r2SCAN meta-GGA predicts that MoCo4Al5 in P4/mmm has a volume of 12.0 Å³/atom.

GGA-PBEsol predicts that CaMoS4 in I4_1/a has a volume of 23.1 Å³/atom.

optPBE-vdW predicts that AuCu3-type NpGa3 has a volume of 19.5 Å³/atom.

PET-OMat-S (machine-learned potential) gives Au8Al in C2/m (remark: doubtful: it relaxed to a cell whose proportions differ from the given one's by over 8%) a volume of 17.6 Å³/atom.

HSE06 hybrid DFT predicts that Zn2InP2 in I4/mmm has a volume of 19.9 Å³/atom.

SevenNet-0 (machine-learned potential) gives NbNi2Cu3Al2 in P3m1 a volume of 13.5 Å³/atom.

r2SCAN meta-GGA predicts that In2AlF6 in C2/m has a volume of 13.8 Å³/atom.

r2SCAN meta-GGA gives SrPbZrVO6 in F-43m a volume of 12.8 Å³/atom.

GGA-PBEsol gives Sr4AgCu3 in Pmm2 a volume of 27.9 Å³/atom.

SevenNet-l3i5 (machine-learned potential) predicts that YScCu2O4 in P-3m1 (-3.6% biaxial strain in the (0001) plane) has a volume of 13.7 Å³/atom.

PET-OMat-S (machine-learned potential) gives Ba2LuBiAu2Te6 in C2/m a volume of 32.9 Å³/atom.

MACE-MPA-0 (machine-learned potential) gives MnAl2PbO6 in R3 (remark: not the ground state) a volume of 10.7 Å³/atom.

SevenNet-0 (machine-learned potential) gives hcp Ru in P6_3/mmc a volume of 13.9 Å³/atom. In the lab, Ru (P63/mmc) shows a volume of 13.55 Å³/atom (diffraction).

GGA-PBEsol predicts that Nb3VAu2 in P1 has a volume of 16.5 Å³/atom.

SevenNet-0 (machine-learned potential) predicts that BaAgPTe4 in I-4 (remark: doubtful: it relaxed to a cell whose proportions differ from the given one's by over 8%) has a volume of 37.8 Å³/atom.

rVV10 gives Zr3Se2Te4 in P-3m1 a volume of 29.5 Å³/atom.

HSE06 hybrid DFT predicts that Pb2CoTeO6 in R-3 (under uniaxial strain of +3.6% in the [0001] direction) has a volume of 13.0 Å³/atom. In experiments on unstrained Pb2CoTeO6 (Fm-3m), the volume is 12.82 Å³/atom (diffraction).

PET-OMat-S (machine-learned potential) predicts that LaMnPtGe2 in I-4m2 (-3% (001) biaxial strain) has a volume of 18.7 Å³/atom.

r2SCAN+D3(BJ) gives ordered In0.875Ga0.125Te0.375Se0.625 in P3m1 (+3% (0001) biaxial strain) a volume of 32.5 Å³/atom.

PET-MAD-S 1.6 (machine-learned potential) predicts that HfWTi3C5 in R3m (at 6 GPa) has a volume of 10.4 Å³/atom.

DFT-LDA gives Pd4Ag5 in C2/m a volume of 15.1 Å³/atom.

r2SCAN meta-GGA gives Ru5Pt2Si2Ge2 in P3m1 a volume of 14.9 Å³/atom.

GGA-PBEsol gives CoPd4Zn in P4/mmm (under 3 GPa) a volume of 13.4 Å³/atom.

PET-OMAD-S (machine-learned potential) gives TiPbSe in P4/nmm a volume of 21.3 Å³/atom.